Computed values

MgZr3N [Pmmm], -1.2% uniaxial strain along [100] by DFT (r2SCAN) -> lattice constant a 3.290 angstrom, b lattice parameter 4.439 angstrom, lattice parameter c 6.500 angstrom, density 5.457 g/cm3, mean nearest-neighbour distance 2.434 angstrom, minimum first-shell coordination distance d_min of N 2.219 angstrom
YTaAs [I4/mmm, No. 139] by optB88-vdW -> formation energy -0.83 eV/atom
CsErS2 [R-3m, No. 166] by DFT (r2SCAN) -> atomic volume 28.7 Å^3/atom
rhombohedral Al4C3 [R-3m, No. 166], -1.5% strain applied along the [1-100] axis by DD-r²SCANH -> calculated band gap 2.24 eV [lab value: unstrained Al4C3 (R-3m): band gap 2.3 eV (single crystal, optical absorption)]
V2Fe [P-3m1, No. 164], at 2.5 GPa by HISS -> calculated band gap 0.00 eV
MoPt2Au2 [P-3m1, No. 164], +2% strain applied along the [1-100] axis by HISS -> D(E) averaged from about 0.2 eV below to about 0.2 eV above E_F 0.512 states/eV per atom, strain-induced change in total energy 3.877 meV atom⁻¹, uniaxial stress (+ tensile, − compressive) 1.691 GPa
D019 WCo3 [P63/mmc], -3% biaxial strain in the (0001) plane, other dimensions held by hybrid DFT (HSE06) -> calculated band gap 0.00 eV
InGaSbN [P4/nmm, No. 129] by GAM -> atomic volume 23.3 Å^3/atom
AlB2-type LuB2 [P6/mmm] by DFT (PBEsol) -> D(E) averaged from about 0.4 eV below to about 0.4 eV above E_F 0.282 states/eV per atom
SrHfO3 [R-3, No. 148], (0001)-plane biaxial strain: +2% by DFT (r2SCAN) -> frequency of the lowest Γ-point optical mode (negative values denote imaginary frequencies) 113.4 cm^-1, mean high-frequency relative permittivity 3.642, static refractive index n(0) averaged over directions 1.908, signed birefringence (n_ε − n_ω) -0.110
ordered Na0.8Li0.2I [R-3m, No. 166] by hybrid DFT (HSE06) -> calculated minimum vertical band gap 4.735 eV
NaZn2GaO4 [I-42m], +2% biaxial strain in the (110) plane by DFT (PBEsol) -> atomic volume 12.5 Å^3/atom
LiCdInSe3 [Cm, No. 8] by DFT (PBEsol) -> CBM effective mass 0.14 m_0
K3H2Br [P-3m1, No. 164] by DFT (LDA) -> frequency of the lowest Γ-point optical mode (negative values denote imaginary frequencies) 66.21 cm^-1
NaGaVO4 [I-4] by DFT (r2SCAN) (remark: without LO-TO splitting) -> top zone-centre optical mode 828 cm^-1
BaS3 [Aea2, No. 41], -1.2% strain applied along the [010] axis by OFR2 -> calculated minimum vertical band gap 1.198 eV [lab value: BaS3 (P-421m): optical gap 2.6 eV (give or take 0.1, at room temperature, from a Tauc plot of transmittance, on a polycrystalline film)]
ordered Mg0.5Zn0.5O [Pmmn, No. 59] by HSEsol -> calculated band gap 4.11 eV [lab value: Mg0.5Zn0.5O (alloy): band gap 4.5 eV (film, metastable solid solution)]
Cu3Al3SiSe8 [P-4] by DFT (PBEsol) (remark: without LO-TO splitting) -> top zone-centre optical mode 421 cm^-1
delafossite LaCuO2 [R-3m], +3% uniaxial strain along [11-20] by DFT (PBEsol) -> calculated minimum vertical band gap 2.316 eV
RbMgH2F [P4/mmm, No. 123] by hybrid DFT (HSE06) -> atomic volume 13.7 Å^3/atom
Ru3Zn [P-6m2] by DFT (PBEsol) -> atomic volume 13.4 Å^3/atom
L12 TiAl3 [Pm-3m] by LAK -> atomic volume 15.6 Å^3/atom
NbTi3Si4 [Pmm2, No. 25] by DFT (r2SCAN) -> calculated band gap 0.00 eV
YInSe3 [R3c, No. 161] by BEEF-vdW -> CBM effective mass 0.24 m_0
GaAlB2N4 [R3m], -0.5% biaxial strain in the (0001) plane by DFT (r2SCAN) -> strain-induced change in total energy 0.885 meV atom⁻¹, mean in-plane stress (negative in compression) -2.944 GPa
Pb2HgSn3S6 [C2/m, No. 12] by hybrid DFT (HSE06) -> formation energy -0.39 eV/atom
ordered WS1.5Te0.5 [P1, No. 1] by rVV10 (remark: doubtful: it relaxed to a cell whose proportions differ from the given one's by over 8%) -> atomic volume 20.7 Å^3/atom
AgInZrSe3 [P2_1/m, No. 11] by PET-OMat-S (machine-learned potential) (remark: without LO-TO splitting) -> top zone-centre optical mode 221 cm^-1
Mg3HgO4 [P3m1] by DFT (PBEsol) -> calculated band gap 0.22 eV
Bi3AlSe6 [R3m, No. 160] by r²SCAN+D3(BJ) -> atomic volume 27.0 Å^3/atom
V2CrMoPt8 [Fmmm, No. 69] by DFT (LDA) (remark: not the ground state; doubtful: it includes the strain energy of another functional's geometry) -> energy of mixing ΔE_mix (reference states: VMoPt4 and VCrPt4, both in space group Pmmm) -3.985 meV atom⁻¹
ordered In1.5Al0.5NAs [Cm, No. 8], constrained to the Ga3AlN2As2 lattice by hybrid DFT (HSE06) -> D(E) averaged from about 0.2 eV below to about 0.2 eV above E_F 0.187 states/eV per atom